DFT results

In experiments on Al2Pt (Fm-3m), the volume is 17.20 Å³/atom (diffraction). EAM (force field) gives Al<sub>2</sub>Pt [I4/mcm, #140] (remark: doubtful: it relaxed to a cell whose proportions differ from the given one's by over 8%) a V/N of 17 Å³/atom.
GAM predicts that TiGeSi [Fdd2, #43] has a V/N of 14 Å³/atom.